First-principles data

| formula | space group | case | experimental value | method | mean atomic volume [Å^3/atom] |
|---|---|---|---|---|---|
| rhombohedral Mo$_2$CSi | #166 | - | - | PBEsol | 12.7 |
| orthorhombic Ti$_3$PdSi$_4$ | #47 | 16 GPa | - | PBE | 13.2 |
| orthorhombic RhPtO$_4$ | #65 | +0.75% strain applied along the [010] axis | - | MACE-MPA-0 (machine-learned potential) | 11.2 |
| spinel Sn$_3$N$_4$ | #227 | 6 GPa | - | PBEsol | 12.7 |
| MoWN2 | P3m1 | +0.5% biaxial strain in the (10-10) plane | - | PBE | 10.2 |
| CuPt-ordered GaP$_{0.5}$As$_{0.5}$ | #160 | +2.25% equibiaxial strain in (0001) | - | PBE | 23.1 |
| trigonal ordered Ga$_{0.5}$Al$_{0.5}$N | #156 | +1% equibiaxial strain in (0001) | - | PBEsol | 11.1 |
| rhombohedral ordered In$_{0.5}$Al$_{0.5}$P | #160 | +2.4% strain applied along the [11$\bar{2}$0] axis | - | LDA | 22.5 |
| trigonal Al$_2$GaP$_2$As | #156 | - | - | PBEsol | 21.1 |
| Tl2FeCrF7 | Imma | - | - | PBE+U | 16.6 |
| orthorhombic Ru$_{11}$Co | #25 | - | - | PBE | 13.5 |
| Ca2CuSbO4 | P4/mmm | - | - | MACE-MPA-0 (machine-learned potential) | 14.2 |
| Ti3Co3Ge2Si | P-6 | - | - | PBE | 13.5 |
| trigonal Zn$_2$Sc$_2$S$_5$ | #164 | - | - | vdW-DF-C09 | 18.4 |
| zinc-blende GaBi | #216 | - | - | LDA | 31.0 |
| wurtzite CdSe | #186 | - | volume = 28.05 Å³/atom (diffraction) | PBEsol | 28.0 |
| HgAlGaS4 | P2 | - | - | MACE-MPA-0 (machine-learned potential) | 23.7 |
| GeSiO4 | P21/c | - | - | r2SCAN | 7.9 |
| tetragonal AgInV$_2$O$_6$ | #123 | 16 GPa | - | PBEsol | 10.0 |
| monoclinic BaFe$_2$Al$_2$O$_7$ | #15 | - | - | PBE+U | 15.2 |
| trigonal K$_2$PtC$_2$ | #164 | - | - | CHGNet 0.3.0 (machine-learned potential) | 24.2 |
| cubic In | #221 | - | In (I4/mmm): volume = 26.02 Å³/atom (diffraction) | PBEsol | 27.3 |
| wurtzite MgO | P63mc | -2% biaxial strain in the (10-10) plane | unstrained MgO (Fm-3m): volume = 9.34 Å³/atom (diffraction) | rigid-ion Morse (force field) | 11.9 |
| Ga3Te4 | Fd-3m | - | - | PET-MAD-S 1.6 (machine-learned potential) | 29.0 |
| trigonal Ti$_3$CN$_2$ | #164 | - | - | PET-OMAD-S (machine-learned potential) | 9.5 |
| TaInS2 | P-6m2 | +1.5% uniaxial strain along [1-100] | - | PBE | 21.8 |
| R8 Si | #148 | -2% equibiaxial strain in (0001) | unstrained Si (Fd-3m): volume = 20.02 Å³/atom (diffraction) | r2SCAN | 17.7 |
| TiNbRu2 | Fm-3m | at 15 GPa | - | PBE | 14.4 |
| tetragonal Sr$_2$ScNbO$_6$ | #123 | - | - | MACE-MPA-0 (machine-learned potential) | 13.7 |
| cubic K2SnBr6 | Fm-3m | - | - | PET-OMat-S+D3(BJ) (machine-learned potential) | 32.8 |
| monoclinic ordered Hf$_{0.25}$Ti$_{0.75}$O$_2$ | #3 | +1.5% equibiaxial strain in (001) | - | PBE | 11.2 |
| orthorhombic Nb$_2$CuAl | #47 | - | - | r2SCAN | 15.8 |